First-principles data

HSE06+D3 predicts that BS (P-3m1, #164) has a volume of 13.3 Å³/atom. r²SCAN gives SrMnSn (P4/nmm) a volume of 28.1 Å³/atom. In the lab, it shows a volume of 27.89 Å³/atom (diffraction).